Simulation summary

orthorhombic CdSiN2 [Pna2_1, No. 33] by r2SCAN+rVV10 → computed band gap E_g 2.00 eV
monoclinic ordered In0.5GaAl0.5O3 [C2/c, No. 15] by HSE06 hybrid DFT → a-axis lattice thermal conductivity at 300 K (BTE, HSE06) 9.84 W/(m K), κ_ph,b (300 K, HSE06 BTE) 11.41 W/(m K), κ_L along c at 300 K (HSE06, phonon BTE) 15.59 W/(m K), HSE06 BTE mean free path Λ_50 at 50% thermal conductivity accumulation at 300 K 109.5 nm, isotopically pure mean κ_L at 300 K (HSE06, BTE) 12.41 W/(m K), 4ph share of the total scattering rate of heat-carrying phonons at 300 K (HSE06 phonon BTE) 4.0 %
ScTiNi2Sn2 [P-4m2], spin-orbit: if heavy by the bands' velocities (r2SCAN, with PBEsol's spin-orbit correction) → r2SCAN plasma energy including any spin-orbit correction 2.60 eV
orthorhombic MnTb2C4 [Ibam, No. 72] by r2SCAN meta-GGA → hyperbolic bandwidth 0.00 eV, chroma 1, CIE L* 70, CIE a* -1, CIE 1976 colour parameter b* 1, minimum plasma frequency over polarization directions 1.38 eV
hexagonal MgB2 by r2SCAN, from the optical spectrum → ħω_p (Drude) 7.10 eV; vs expt.: plasma energy 6.3 eV (in the basal plane, 295 K, ellipsometry and reflectivity)
monoclinic V3GaO9 [C2/c, No. 15] by r2SCAN meta-GGA → cell volume per atom 15.0 Å³/atom
tetragonal Mg4RbP3 [P4/mmm, No. 123] by r2SCAN+rVV10 → G 20 GPa, Young's modulus E 50 GPa
monoclinic Mg(IO3)2·H2O(0 1 1) slab [P2_1/c, No. 14] by r2SCAN meta-GGA → surface energy γ 0.27 J m⁻²
orthorhombic As4Se3 [Pnma, No. 62] by r2SCAN meta-GGA → cell volume per atom 31.2 Å³/atom
orthorhombic Sc2SeS2 [Immm, No. 71] by r2SCAN+rVV10 → crystallographic density D_x 3.44 g cm⁻³, energy relative to competing phases 16 meV/atom, cohesive energy 5.58 eV atom⁻¹
hexagonal Pt2NaSe3 [P6_3mc, No. 186] by r2SCAN meta-GGA → crystallographic density D_x 7.84 g cm⁻³, energy relative to competing phases -30 meV/atom, cohesive energy 4.02 eV atom⁻¹
BaSrZrSnO6 [F-43m] by HSE06 hybrid DFT → computed band gap E_g 6.02 eV
Ag2ZnSnS4 [I-42m] by HSE06 hybrid DFT → smallest HSE06 direct gap between the first and second conduction bands near the band edge (up to 5 eV) 2.07 eV
triclinic FeMn3S6 [P1, No. 1] by r2SCAN meta-GGA → formation energy per atom -0.67 eV atom⁻¹
rhombohedral Nb3O [R-3c, No. 167] by HSE06 hybrid DFT → computed band gap E_g 0.00 eV
La4Ga2O9 [P21/c] by r2SCANh → computed band gap E_g 5.15 eV
tetragonal SnMgCu2Te4 [I-42m, No. 121] by AMSET without the carriers' screening of phonons (r2SCAN's bands fitted to HSE06's, with spin-orbit coupling) → hole mobility at 900 K (AMSET) 63 cm²/(V s), AMSET power factor S²σ at optimal hole doping at 900 K 38.3 μW/(cm K²), Seebeck coefficient calculated with AMSET at 900 K and a hole concentration of 10¹⁹ cm⁻³ 413 μV K⁻¹, peak p-type ZT at 900 K with an assumed lattice thermal conductivity 1.62, μ_h (AMSET, 900 K, second-best axis) 61 cm²/(V s), Fröhlich scattering rate for holes in the pristine material at 900 K 44.2 per ps
hexagonal Mn12Dy2P7 [P-6, No. 174] by r2SCAN meta-GGA → formation energy per atom -0.77 eV atom⁻¹
cubic PdErSb [F-43m, No. 216] by r2SCAN+rVV10 → formation energy per atom -1.25 eV atom⁻¹
rhombohedral PtTe [R-3m, No. 166] by r2SCAN+D4 → computed band gap E_g 0.00 eV; vs expt.: band gap 0 eV (a metal, no gap)
tetragonal Th5SbTe4 [P4/mmm, No. 123] by r2SCAN+rVV10 → G 56 GPa, Young's modulus E 139 GPa
monoclinic Bi4Ba8O3 [C2, No. 5] by r2SCAN+rVV10 → formation energy per atom -1.80 eV atom⁻¹
Cd2SbTe [P-6m2] by r2SCAN+rVV10 → K_0 56 GPa
monoclinic SnZr3O8(1 0 1) slab [P2, No. 3] by r2SCAN meta-GGA → surface energy γ 2.02 J m⁻²